DFT results

Formula & Symmetry & System & Functional & Average volume per atom [Å3/atom] & experiment \\
\hline
SnGeSi2O8 & C2 & -1% uniaxial strain along [100] & rigid-ion Morse (force field) & 19.2 & - \\
Pb$_{3}$Hf$_{2}$TiO$_{9}$ & Pm, No. 6 & - & LDA+U & 13.2 & - \\
SiGe & Pmna & - & r2SCAN & 21.5 & - \\
Au5Cu3Sn8 & C2/m & - & MACE-MPA-0 (machine-learned potential) & 22.1 & - \\
MnFe$_{2}$Ni$_{9}$ & Cmmm, No. 65 & -0.5% (001) biaxial strain & PBEsol & 10.6 & - \\
GaAlSb2 & Pmc21 & - & MACE-MPA-0 (machine-learned potential) & 29.8 & - \\
B2 MnZn & Pm-3m & - & PBE & 13.8 & volume = 14.47 Å³/atom (diffraction) \\
Pb$_{2}$STe & P4/mmm, No. 123 & - & SevenNet-l3i5 (machine-learned potential) & 31.5 & - \\
GeSb$_{2}$Se$_{4}$ & I-4m2, No. 119 & pressure: 0.5 GPa & PET-OMAD-S (machine-learned potential) & 25.1 & - \\
Cd2HgS2Se & P3m1 & at 0.5 GPa & SevenNet-0+D3(BJ) (machine-learned potential) & 26.4 & - \\
Bi$_{2}$Te$_{3}$ & R-3m, No. 166 & - & PBE+D3(BJ) & 33.6 & volume = 33.95 Å³/atom (diffraction) \\
Pt$_{2}$NCl & P-4m2, No. 115 & - & PBEsol & 15.0 & - \\